Simulation summary

Pb2SSe in P4/mmm was studied in LAK, where its calculated lowest direct bandgap equals 1.065 eV. Experiment gives PbS0.5Se0.5 (alloy, Fm-3m) a band gap of 0.33 eV (300 K).
Within SevenNet-l3i5 (machine-learned potential), Li2AgSbBr6 in Fm-3m is found to have a formation energy per atom of -0.74 eV per atom.
W4SeS7 in Cm, monoclinic (under biaxial strain of -1% in the (100) plane) was studied in r2SCAN+D3(BJ), where its longest Se–neighbour distance in the first coordination sphere equals 2.519 Å and its (100) out-of-plane strain equals 0.402 %.
Si (silicon) was studied in GFN1-xTB (tight binding), where its cell volume per atom equals 22.0 Å³ per atom. Experimentally, it has a volume of 20.02 Å³/atom (300 K, diffraction).
LaGa2 in P6/mmm (on the lattice of LaCu2) was studied in DFT (PBE) (remark: without LO-TO splitting), where its maximum zone-center phonon frequency (no LO-TO splitting) equals 254 1/cm.
Within DFT (LDA), CrFePd6 in I4mm, tetragonal (uniaxially strained by +0.75% along [110]) (remark: doubtful: the cells may be in different spin or electronic states, so their differences needn't come from the stated change) is found to have a mean transverse strain ε_trans of 0.472 %.
Within PBE+D3(BJ), TaMoSe3Te in P3m1, trigonal is found to have a density ρ of 8.233 g/cm3, a nearest-neighbor distance averaged over all atoms of 2.595 Å, a unit cell dimension a of 3.404 Å, a unit-cell parameter c of 25.79 Å and an average Ta-site bond length (6 nearest neighbors) of 2.633 Å.
Bi2SSeTe in R3m was studied in DFT (LDA), where its formation energy per atom equals -0.30 eV per atom.
C40 VSi2 in P6422 (-4.5% biaxial strain in the (10-10) plane) was studied in PET-OMat-S (machine-learned potential), where its cell volume per atom equals 12.0 Å³ per atom. Measurements on unstrained VSi2 (P6422) find a volume of 12.82 Å³/atom (diffraction).
Within DFT (r2SCAN), SrLa2Fe2O7 in I4mm, tetragonal is found to have a calculated band gap on the k-point mesh, which may exceed the true gap (0 if below 0.1 eV) of 1.65 eV.
Within r2SCAN+rVV10, LaYAl2O6 in I-42m, tetragonal is found to have an effective mass of electrons of 0.64 mₑ.
Within DFT (PBE), Cd2ZnTe3 in P3m1, trigonal (under biaxial strain of -2.4% in the (0001) plane) is found to have a cell volume per atom of 32.9 Å³ per atom.
famatinite Ga3AlAs4 (under biaxial strain of +1% in the (100) plane) was studied in GFN1-xTB (tight binding), where its elastic strain energy equals 1.149 meV atom⁻¹ and its mean biaxial stress (tension positive) equals 0.747 GPa.
Within DFT (PBEsol), Sn3Si5 in Pm, monoclinic (at the lattice parameters of Ge3Si5) is found to have a near-Fermi-level density of states (DOS, window half-width ≈ 0.2 eV) of 0.056 states/eV per atom.
MgZn2SSe2 in P3m1, trigonal was studied in PET-OMat-S (machine-learned potential), where its formation energy per atom equals -0.94 eV per atom.
CaCu5-type ThNi5 (under biaxial strain of +1.5% in the (0001) plane) was studied in DFT (PBEsol), where its cell volume per atom equals 13.7 Å³ per atom. When unstrained ThNi5 (P6/mmm) is measured, the volume is 14.02 Å³/atom (diffraction).
B1 yttrium arsenide (uniaxially strained by -0.75% along [001]) was studied in CHGNet 0.3.0 (machine-learned potential), where its elastic strain energy equals 0.402 meV atom⁻¹ and its uniaxial normal stress (compression negative) equals -0.661 GPa.
Within DFT (LDA), Sn2GeSi in Pmm2, orthorhombic (under biaxial strain of -1.5% in the (001) plane) is found to have an elastic strain energy of 4.057 meV atom⁻¹ and a mean biaxial stress (tension positive) of -1.651 GPa.
Within PET-OMAD-S (machine-learned potential), diamond cubic tin is found to have an estimated Vickers hardness (empirical correlation) of 2.776 GPa, an isotropic aggregate VP of 3.420 km s⁻¹, a vt (polycrystal) of 1.802 km s⁻¹ and an elastic Debye temperature θD of 183.7 K. Measurements on it find a Debye temperature of 210 K (gray, calorimetric, low-temperature limit). Measurements on Sn (I41/amd) find a Vickers hardness of 0.05 GPa, a longitudinal speed of sound of 3.32 km/s (polycrystal, 295 K) and a transverse speed of sound of 1670 m/s (298 K, rolled).
Zr2Nb3CN4 in Immm, orthorhombic (under biaxial strain of -3% in the (001) plane) was studied in DFT (PBE), where its longest Zr–neighbour distance in the first coordination sphere equals 2.265 Å and its (001) out-of-plane strain equals 3.314 %.
Within DFT (LDA), CrO3 (chromium(VI) oxide) in Ama2, orthorhombic (uniaxially strained by -0.75% along [001]) is found to have an elastic strain energy of 0.061 meV atom⁻¹ and a uniaxial normal stress (compression negative) of -0.125 GPa.
An atomically thin sheet of CoCrCl6 (uniaxial strain εxx = +1%, x ∥ shortest lattice vector) was studied in DFT (PBEsol), where its magnetic moment equals 0.38 μB per atom.
NiSi2 (nickel disilicide) in Fm-3m, cubic (uniaxially strained by +3% along [001]) was studied in PET-MAD-S 1.6 (machine-learned potential) (remark: without LO-TO splitting), where its maximum zone-center phonon frequency (no LO-TO splitting) equals 342 1/cm.
Within DFT (PBE), Nb6Cr4Fe7C5 in C2/m, monoclinic is found to have a magnetic moment of 0.14 μB per atom.
Within DFT (PBEsol), SnSi4Ge5 in I-4m2, tetragonal (+2% strain along [001], no Poisson relaxation) (remark: doubtful: the gap is so narrow that the bands may be inverted) is found to have a hole effective mass mh* harmonically averaged over directions of 0.094 mₑ.
Cd2SeTe in C222, orthorhombic (P-4m2 site ordering) was studied in GLLB-SC, where its calculated energy gap equals 1.14 eV.
Within MACE-MPA-0 (machine-learned potential), RbO4Cl in Cmcm, orthorhombic (remark: without LO-TO splitting) is found to have a maximum zone-center phonon frequency (no LO-TO splitting) of 1022 1/cm.
CoFePt2Ni4 in Pmmm, orthorhombic (under biaxial strain of +0.8% in the (001) plane) was studied in MACE-MPA-0 (machine-learned potential), where its elastic strain energy equals 1.340 meV atom⁻¹ and its mean biaxial stress (tension positive) equals 2.124 GPa.
Within SevenNet-l3i5 (machine-learned potential), InGa2Al3P6 in Cm, monoclinic (+1.6% strain along [001], no Poisson relaxation) is found to have an elastic strain energy of 1.864 meV atom⁻¹ and a uniaxial normal stress (compression negative) of 1.719 GPa.
Within DFT (PBEsol), Ga5Al5C6As2 in P3m1, trigonal is found to have a near-Fermi-level density of states (DOS, window half-width ≈ 0.4 eV) of 0.113 states/eV per atom.
GaAl3O6 in R-3 was studied in MACE-MPA-0+D3(BJ) (machine-learned potential), where its relative energy E_rel (reference: R3 ordering) equals 3.477 meV atom⁻¹.
Within DFT (r2SCAN), NbW2Mo3 in C2/m, monoclinic (under biaxial strain of -0.8% in the (010) plane) is found to have a longest W–neighbour distance in the first coordination sphere of 2.774 Å and a (010) out-of-plane strain of 0.701 %.